DFT results

hybrid DFT (HSE06) run on AuInSe2 (R-3m) finished: density = 7.043 g/cm³, mean distance to the nearest neighbour = 2.493 Å, lattice constant a = 4.089 Å, lattice constant c = 22.95 Å, mean distance from the In site to its 6 nearest neighbours = 2.754 Å
DFT (r2SCAN) run on Cs2AuPbF6 (Fm-3m) finished: density = 6.488 g/cm³, mean distance to the nearest neighbour = 2.509 Å, lattice constant a = 9.293 Å, mean distance from the Au site to its 6 nearest neighbours = 2.312 Å
DFT (r2SCAN) run on KZn2BSe3Cl2 (R32) finished: density = 3.401 g/cm³, mean distance to the nearest neighbour = 2.247 Å, lattice constant a = 6.360 Å, lattice constant c = 20.42 Å, mean distance from the Se site to its first shell of neighbours = 1.939 Å
hybrid DFT (HSE06) run on ScGa4N5 (I4/m) finished: density = 6.691 g/cm³, mean distance to the nearest neighbour = 2.054 Å, lattice constant a = 6.701 Å, lattice constant c = 4.353 Å, mean distance from the Ga site to its 6 nearest neighbours = 2.127 Å
DFT (r2SCAN) run on HfRhCuZn (I-4m2) finished: density = 11.49 g/cm³, mean distance to the nearest neighbour = 2.735 Å, lattice constant a = 3.970 Å, lattice constant c = 7.524 Å, mean distance from the Cu site to its 12 nearest neighbours = 2.759 Å
DFT (r2SCAN) run on GaAl3AsP3 (P3m1) finished: density = 3.138 g/cm³, mean distance to the nearest neighbour = 2.383 Å, lattice constant a = 3.897 Å, lattice constant c = 12.82 Å, mean distance from the P site to its 4 nearest neighbours = 2.380 Å
DFT (r2SCAN) run on MgIrZn2 (I4/mmm) finished: density = 10.09 g/cm³, mean distance to the nearest neighbour = 2.685 Å, lattice constant a = 3.797 Å, lattice constant c = 7.930 Å, mean distance from the Ir site to its 12 nearest neighbours = 2.725 Å
DFT (r2SCAN) run on VTaRh6 (P4/mmm) finished: density = 12.64 g/cm³, mean distance to the nearest neighbour = 2.675 Å, lattice constant a = 5.409 Å, lattice constant c = 3.814 Å, mean distance from the Ta site to its 12 nearest neighbours = 2.719 Å
DFT (r2SCAN) run on Ag3SO4F (P-43m) finished: density = 5.845 g/cm³, mean distance to the nearest neighbour = 1.927 Å, lattice constant a = 4.995 Å, mean distance from the S site to its 4 nearest neighbours = 1.485 Å
hybrid DFT (HSE06) run on Cd3Se2Te (Imm2) finished: density = 5.562 g/cm³, mean distance to the nearest neighbour = 2.688 Å, lattice constant a = 4.446 Å, lattice constant b = 13.34 Å, lattice constant c = 6.272 Å, mean distance from the Cd site to its 4 nearest neighbours = 2.722 Å
DFT (r2SCAN) run on Ba3Zr2SnO9 (P-3m1) finished: density = 6.502 g/cm³, mean distance to the nearest neighbour = 2.256 Å, lattice constant a = 5.909 Å, lattice constant c = 7.238 Å, mean distance from the Zr site to its 6 nearest neighbours = 2.098 Å
DFT (r2SCAN) run on Zr2Se (P6_3/mmc) finished: density = 6.596 g/cm³, mean distance to the nearest neighbour = 2.775 Å, lattice constant a = 3.510 Å, lattice constant c = 12.33 Å, mean distance from the Zr site to its 6 nearest neighbours = 2.949 Å
DFT-PBEsol run on GdGaO3 (R3c) finished: density = 8.139 g/cm³, mean distance to the nearest neighbour = 2.012 Å, lattice constant a = 5.442 Å, lattice constant c = 13.12 Å, mean distance from Ga to its 6 nearest neighbours = 1.976 Å, mean distance from Gd to its 6 nearest neighbours = 2.379 Å
hybrid DFT (HSE06) run on SnC (P4_2/mnm) finished: density = 6.517 g/cm³, mean distance to the nearest neighbour = 2.149 Å, lattice constant a = 6.124 Å, lattice constant c = 3.552 Å, mean distance from the Sn site to its 4 nearest neighbours = 2.178 Å
DFT (r2SCAN) run on TiMo6 (R-3m) finished: density = 9.477 g/cm³, mean distance to the nearest neighbour = 2.692 Å, lattice constant a = 4.448 Å, lattice constant c = 19.13 Å, mean distance from the Ti site to its 8 nearest neighbours = 2.741 Å
hybrid DFT (HSE06) run on ScZnAsO (R-3m) finished: density = 5.311 g/cm³, mean distance to the nearest neighbour = 2.208 Å, lattice constant a = 3.837 Å, lattice constant c = 29.61 Å, mean distance from the Sc site to its 4 nearest neighbours = 2.197 Å
DFT (r2SCAN) run on Rb2HfF6 (P-3m1) finished: density = 4.993 g/cm³, mean distance to the nearest neighbour = 2.201 Å, lattice constant a = 6.104 Å, lattice constant c = 4.776 Å, mean distance from the Rb site to its 12 nearest neighbours = 3.048 Å; vs lab value: a = 6.134, c = 4.815 Å (diffraction)
DFT-PBEsol run on Ru6ZnGaSn4 (P6/mmm) finished: density = 9.077 g/cm³, mean distance to the nearest neighbour = 2.696 Å, lattice constant a = 5.382 Å, lattice constant c = 8.870 Å, mean distance from the Ru site to its 10 nearest neighbours = 2.698 Å
DFT-PBEsol run on AgInAu (Ima2) finished: density = 12.20 g/cm³, mean distance to the nearest neighbour = 2.772 Å, lattice constant a = 5.520 Å, lattice constant b = 7.830 Å, lattice constant c = 5.287 Å, mean distance from the Au site to its 15 nearest neighbours = 3.230 Å
DFT (r2SCAN) run on Fe5NiGa2 (I4/mmm) finished: density = 8.270 g/cm³, mean distance to the nearest neighbour = 2.521 Å, lattice constant a = 5.041 Å, lattice constant c = 7.544 Å, mean distance from Fe to its 12 nearest neighbours = 2.570 Å, mean distance from Ni to its 12 nearest neighbours = 2.570 Å
DFT (r2SCAN) run on W4Nb3Mo (Cm) finished: density = 13.95 g/cm³, mean distance to the nearest neighbour = 2.756 Å, lattice constant a = 5.551 Å, lattice constant b = 9.065 Å, lattice constant c = 5.569 Å, β of the conventional cell = 109.5 °
hybrid DFT (HSE06) run on AsNbO4 (Cmc2_1) finished: density = 4.903 g/cm³, mean distance to the nearest neighbour = 1.860 Å, lattice constant a = 3.893 Å, lattice constant b = 14.35 Å, lattice constant c = 5.620 Å, mean distance from the As site to its 7 nearest neighbours = 2.444 Å
DFT (r2SCAN) run on NbWSnP (Imm2) finished: density = 9.955 g/cm³, mean distance to the nearest neighbour = 2.542 Å, lattice constant a = 3.375 Å, lattice constant b = 3.583 Å, lattice constant c = 11.77 Å, mean distance from the Sn site to its 6 nearest neighbours = 2.758 Å
DFT (r2SCAN) run on TiMoCN (R-3m) finished: density = 7.056 g/cm³, mean distance to the nearest neighbour = 2.146 Å, lattice constant a = 3.023 Å, lattice constant c = 30.31 Å, mean distance from the Mo site to its 6 nearest neighbours = 2.173 Å
DFT-PBEsol run on PtCo2NiGe2 (Pmm2) finished: density = 11.26 g/cm³, mean distance to the nearest neighbour = 2.346 Å, mean distance from Ni to its 9 nearest neighbours = 2.464 Å, mean distance from Co to its 9 nearest neighbours = 2.544 Å
DFT-PBEsol run on Ir2B (Pnnm) finished: density = 17.89 g/cm³, mean distance to the nearest neighbour = 2.132 Å, lattice constant a = 4.460 Å, lattice constant b = 5.030 Å, lattice constant c = 3.270 Å, mean distance from the Ir site to its 3 nearest neighbours = 2.142 Å
r2SCAN+D3(BJ) run on CrO2 (R3m) finished: density = 4.897 g/cm³, mean distance to the nearest neighbour = 1.886 Å, lattice constant a = 2.596 Å, lattice constant c = 14.64 Å, mean distance from the Cr site to its 6 nearest neighbours = 1.886 Å; vs lab value: CrO2 (P42/mnm): density 4.9 g/cm³
hybrid DFT (HSE06) run on BaCO3 (Ama2) finished: density = 3.932 g/cm³, mean distance to the nearest neighbour = 1.560 Å, lattice constant a = 9.301 Å, lattice constant b = 7.232 Å, lattice constant c = 4.956 Å, mean distance from the Ba site to its 6 nearest neighbours = 2.712 Å; vs lab value: BaCO3 (Pnma): density 4.3 g/cm³ (288 K)
DFT (r2SCAN) run on ZnCo2Ga (Fm-3m) finished: density = 9.206 g/cm³, mean distance to the nearest neighbour = 2.456 Å, lattice constant a = 5.672 Å, mean distance from the Zn site to its 8 nearest neighbours = 2.456 Å
DFT-PBEsol run on BePb3S3Se (R3m) finished: density = 7.421 g/cm³, mean distance to the nearest neighbour = 2.772 Å, lattice constant a = 3.924 Å, lattice constant c = 40.57 Å, mean distance from the Be site to its 6 nearest neighbours = 2.532 Å
r2SCAN+D3(BJ) run on SnSTe (P21/c) finished: density = 4.612 g/cm³, mean distance to the nearest neighbour = 2.540 Å, lattice constant a = 7.429 Å, lattice constant b = 8.094 Å, lattice constant c = 7.212 Å, β of the conventional cell = 112.4 °
hybrid DFT (HSE06) run on Hf3SiO8 (I-42m) finished: density = 9.075 g/cm³, mean distance to the nearest neighbour = 1.879 Å, lattice constant a = 4.935 Å, lattice constant c = 10.39 Å, mean distance from the Si site to its 4 nearest neighbours = 1.660 Å